Computed values

When LaYO3 [P3m1] (-3.6% biaxial strain in the (11-20) plane) is calculated with DFT (PBE), the strain perpendicular to the (11-20) plane is 3.849 %. We ran MACE-MPA-0 (machine-learned potential) on intermetallic IrCu2Ni [P3m1] and found that its cell volume per atom is 12.6 A^3/atom. We ran rVV10 on the lanthanum telluride LaTe2 [Pa-3] (remark: doubtful) and found that its DOS within ~0.4 eV of EF is 0.860 states/eV per atom. We ran DFT (r2SCAN) on Li2ScSbS4 [C2/m] and found that its cell volume per atom is 19.1 A^3/atom. We ran DFT (PBEsol) on the copper chromium hafnium selenide CuCrHfSe4 [P2/m] (ε_[001] = -1%, uniaxial) and found that its net spin moment is 0.43 μB/atom. When Sn3GeO8 [R-3] is calculated with DFT (PBE), the cell volume per atom is 11.2 A^3/atom. When Ti3CN2 [P-3m1] is calculated with PET-OMAD-S (machine-learned potential), the incompressibility is 264 GPa. When wurtzite InP is calculated with DFT (r2SCAN), the computed energy gap is 1.19 eV. Measurements on InP (P63mc) find a band gap of 1.42 eV (nanostructure, 300 K, photoluminescence). We ran DFT (PBEsol) on a sheet of GeSe2 and found that its heat of formation is -0.15 eV atom⁻¹. When intermetallic TiMoCo6 [P-6m2] (+1.2% (0001) biaxial strain) is calculated with DFT (PBEsol), the cell volume per atom is 11.2 A^3/atom. When the cadmium magnesium tin oxide Cd3MgSn2O8 [Pm] (+1% (100) biaxial strain) is calculated with DFT (PBEsol), the elastic strain energy is 1.568 meV/atom and the average in-plane stress (σxx + σyy)/2 (tensile > 0) is 2.280 GPa. When SnPbSTe [R3m] (at 6 GPa) is calculated with rev-vdW-DF2, the cell volume per atom is 26.3 A^3/atom. We ran DFT (PBEsol) on WC-type MoN [P-6m2] and found that its lowest ω_opt(Γ) (< 0 if imaginary) is 506.8 cm-1. When intermetallic PtCuSn2 [Pnnm] (+1.5% (001) biaxial strain) is calculated with DFT (PBE) (remark: doubtful), the strain perpendicular to the (001) plane is -1.681 %. We ran r²SCANh on cubic BaTiO3 [Pm-3m] (ε_[111] = -1%, uniaxial) and found that its computed lowest direct bandgap is 2.899 eV. When unstrained BaTiO3 (Pm-3m) is measured, the band gap is 3.41 eV (thermal gap from high-temperature equilibrium conductivity (above 600 C), conductivity minimum vs PO2). We ran DFT (PBE) on RuNbO4 [Cmmm] (+1.5% shear strain between [001] and [010]) and found that its average distance from each atom to its closest neighbor is 2.013 Å, its shortest O–neighbor distance in the first coordination shell is 2.006 Å and its largest O–ligand distance in the first coordination shell is 2.047 Å. We ran DFT (PBE) on the tungsten molybdenum nitride WMoN2 [P-6m2] and found that its unit cell dimension a is 2.873 Å, its lattice constant c is 5.771 Å, its crystallographic density Dx is 12.39 g cm⁻³, its average distance from each atom to its closest neighbor is 2.182 Å, its shortest W–neighbor distance in the first coordination shell is 2.165 Å and its largest W–ligand distance in the first coordination shell is 2.165 Å. When In2PAs [R3m] is calculated with GFN1-xTB (tight binding), the incompressibility is 60 GPa. We ran vdW-DF2 on Cd8S7Se [P3m1] and found that its electron effective mass is 0.08 m0. We ran r²SCAN+D3(BJ) on Si4C3Ge [Amm2] (ε_[001] = -1%, uniaxial) and found that its DOS within ~0.2 eV of EF is 0.091 states/eV per atom. We ran DFT (PBE) on RuCrN2 [P3m1] (on the lattice of RuWN2) and found that its DOS within ~0.2 eV of EF is 0.784 states/eV per atom, its spin polarisation of the electronic states near the Fermi level is -12.15 % and its largest on-site spin moment is 1.489 μ_B. When B2 CoAl (at 20 GPa) is calculated with DFT (r2SCAN), the cell volume per atom is 10.4 A^3/atom. When the scandium aluminum nitride Sc3Al2N5 [R-3m] (ε_[11-20] = +0.75%, uniaxial) is calculated with PET-OMat-S (machine-learned potential), the elastic strain energy is 0.629 meV/atom and the σ_uniaxial (tensile > 0) is 2.551 GPa. We ran HSE06@PBE on the thallium bismuth chloride TlBiCl4 [Cmmm] and found that its computed energy gap is 2.37 eV. We ran DFT (PBEsol) on the titanium carbide Ti8C5 [R-3m] and found that its computed energy gap is 0.00 eV. We ran DFT (PBEsol) on the indium gallium zinc oxide InGaZnO4 [R3m] (ε_[0001] = -1%, uniaxial) and found that its cell volume per atom is 11.7 A^3/atom. When intermetallic NbAl2 [P6_222] is calculated with RPBE, the cell volume per atom is 17.3 A^3/atom. We ran DFT (PBEsol) on CsTi2CP [P4mm] and found that its crystallographic density Dx is 3.796 g cm⁻³, its average distance from each atom to its closest neighbor is 2.372 Å, its unit cell dimension a is 4.043 Å, its lattice constant c is 7.267 Å and its average distance from the Cs site to its first coordination shell is 3.159 Å. We ran MACE-MPA-0 (machine-learned potential) on intermetallic Mg2EuCu9 [P6_3/mmc] and found that its cell volume per atom is 15.2 A^3/atom. When cubic SrTiO3 [Pm-3m] is calculated with PET-MAD-S 1.6 (machine-learned potential), the cell volume per atom is 11.9 A^3/atom. Measurements on SrTiO3 (Pm-3m) find a volume of 11.85 Å³/atom (diffraction). We ran DFT (PBE) on LaCu2 [P6/mmm] and found that its cell volume per atom is 20.8 A^3/atom. In the lab, it shows a volume of 20.76 Å³/atom (diffraction). We ran CHGNet 0.3.0 (machine-learned potential) on a two-dimensional structure of GeSSe (+2.4% in-plane uniaxial strain perpendicular to the shortest lattice vector, other dimensions fixed) (remark: without LO-TO splitting) and found that its highest phonon wavenumber at q = 0 (without LO–TO splitting) is 316 cm-1.